First-principles data

According to MACE-MPA-0 (machine-learned potential), PtNiZn2 [Pmmm] has a volume of 13.5 A^3/atom. At the PBE level, SnMoNi₆ [Pmm2] ((1,1) superlattice) shows an average DOS within approximately ±0.4 eV of the Fermi level of 0.838 states/eV per atom. According to PBEsol, Li₄Ag₂BiSb [P4̄m2] ((1,1) superlattice) has a volume of 18.2 A^3/atom. At the HSEsol level, a free-standing 2D crystal of cadmium fluoride (CdF₂) shows an ionization potential of 10.43 eV. As measured, In0.75Ga0.25As (alloy, F-43m) has a band gap of 0.57 eV (12 K, band-to-band photoluminescence peak). According to HSE06, In₃GaAs₄ [R3m] has a calculated band gap Eg of 0.40 eV. According to PBE, Pt₃PdSi₄ [Pm] has a calculated band gap Eg of 0.00 eV. At the PBE level, cubic perovskite KSnI3 [Pm-3m] shows a density of 3.634 g/cc, an average nearest-neighbour interatomic distance of 3.393 Å, a lattice parameter a of 6.267 Å and a mean K–neighbor distance (12 nearest neighbors) of 4.431 Å. At the PBEsol level, Co₆NiPd [Pmm2] ((1,1) superlattice) shows a volume of 11.0 A^3/atom.